Calculated properties

GaAl6Sb7 in I-4m2 | r2SCAN | volume: 29 Å³/atom
Ca4AuGa in P4/mmm | r2SCAN | resistivity times mean free path, ρλ (along c): 19.25 10⁻¹⁶ Ω m²
Cu2AuMg in I4/mmm | HISS+SOC | calculated band gap: 0.0 eV
intermetallic AuCu<sub>5</sub>Ga<sub>2</sub> in I4/mmm, no. 139 | PBEsol | volume: 13 Å³/atom
palladium aluminum gallium oxide Pd<sub>3</sub>Al<sub>2</sub>GaO<sub>6</sub> in C2/m, no. 12 | MACE-MPA-0 (machine-learned potential) | shear modulus (Hill average): 35.06 GPa | Young's modulus (Hill average): 94.55 GPa | highest zone-centre vibration of the computed cell: 539.5 cm⁻¹ | energy of mixing from PdGaO2 and PdAlO2 in the R-3m structure: 15.68 meV/atom | Poisson's ratio (Hill average): 0.348 | longitudinal speed of sound in a polycrystal: 4.754 km/s
calcium tin fluoride CaSnF<sub>6</sub> in Fm-3m, no. 225 | PBEsol | lowest optical phonon at the zone centre (negative if imaginary): -28.49 cm⁻¹ | mean electronic relative permittivity: 1.912 | long-wavelength refractive index (mean over directions): 1.383 | birefringence (extraordinary less ordinary index): 0.000
intermetallic Pt<sub>2</sub>Au<sub>3</sub> in R-3m, no. 166, ε<sub>biax</sub> = +1% in the (0001) plane | OFR2 | volume: 16 Å³/atom
1T-TaSe<sub>2</sub> | r2SCAN+D3(BJ) | volume: 22 Å³/atom; vs experiment: TaSe2 (P63/mmc): volume = 21.67 Å³/atom (diffraction)
HfTiAu2 in P4mm, at 10 GPa | r2SCAN+SOC | volume: 17 Å³/atom
Pt2Mo-type VNi2 in Immm, -1.6% biaxial strain in the (001) plane | HSE06 | volume: 11 Å³/atom; vs experiment: unstrained VNi2 (Immm): volume = 11.57 Å³/atom (diffraction)
intermetallic FeCoNi<sub>2</sub> in P4/mmm, no. 123, ε<sub>biax</sub> = -2% in the (001) plane | r2SCAN | density of states within about 0.2 eV of the Fermi level: 0.555 states/eV per atom | mean Fermi velocity: 4.174 10⁵ m/s | spin polarisation near the Fermi level: -49.77 % | largest spin moment on one atom: 3.017 μB | energy relative to the unstrained cell: 9.486 meV/atom | mean in-plane stress, positive in tension: -7.429 GPa
Rb2KP in Fm-3m | MN15 | calculated band gap: 1.9 eV